[SevenNet-l3i5 (machine-learned potential)] Ti2W2CrMoCo10 (Imm2): heat of formation = -0.2 eV/atom
[SOGGA] HfCoP (Pnma): computed E_gap (HOMO-LUMO) = 0.000 eV
[AM05] Cd4Zn3S5Te2 (R3m), neutral Te-on-Cd antisite (site 2 of 4), 42-atom cell: computed E_gap (HOMO-LUMO) = 0.000 eV
[HSE06 hybrid DFT] MgTe (F-43m): computed largest energy gap near the Fermi level = 3.291 eV, computed E_gap (HOMO-LUMO) = 3.291 eV [measured: band gap = 3.67 eV (2 K)]
[PET-OMat-S (machine-learned potential)] InMo4GeC2 (No. 187), (11-20) slab, thickness t = 7.8 Å: surface energy = 2.0 J m⁻²
[r2SCAN meta-GGA] Ni3PtFe4 (No. 123), neutral Ni-on-Fe antisite, 32-atom cell, μi = μi(pure element): energy of formation = 0.1 eV
[DFT-LDA] AlGa2Mn3 (No. 10): magnetic moment = 1.2 μB per atom
[r2SCAN meta-GGA] Ir2TaTi (No. 123), neutral Ir-on-Ti antisite, 32 atoms per supercell: density of states within about 0.4 eV of the Fermi energy = 0.517 states/eV per atom
[r2SCAN meta-GGA] Ca2ZrO4 (Pbam), (010) surface, 19.6 Å film: surface energy = 1.3 J m⁻²
[HSE06 hybrid DFT] ordered Ga0.2Al0.8N (No. 44): computed energy gap = 4.4 eV
[DFT (PBEsol)] ordered In0.8Ga0.2P0.2As0.8 (No. 8), (010) slab, thickness t = 8.4 Å: computed energy gap = 1.0 eV
[r2SCAN meta-GGA] Ta6CrRu (I4/mmm), Mn substituting for Ru, 1 in 4: density of states within about 0.4 eV of the Fermi energy = 0.761 states/eV per atom
[DFT (PBEsol)] GaAg2AuLa4 (No. 166): density of states within about 0.2 eV of the Fermi energy = 0.939 states/eV per atom
[vdW-DF-C09] Pb3Zr5 (No. 193), neutral Pb vacancy, lead-rich, 32 atoms/cell (remark: doubtful: it includes the strain energy of another functional's geometry): energy of formation = 3.5 eV
[r2SCAN+D3(BJ)] Ga2Y4O (No. 139), (100) slab, thickness t = 4.5 Å: E_vac − E_CBM = 2.6 eV
[MS-B86bl] InAuY (No. 157): density of states within about 0.4 eV of the Fermi energy = 0.415 states/eV per atom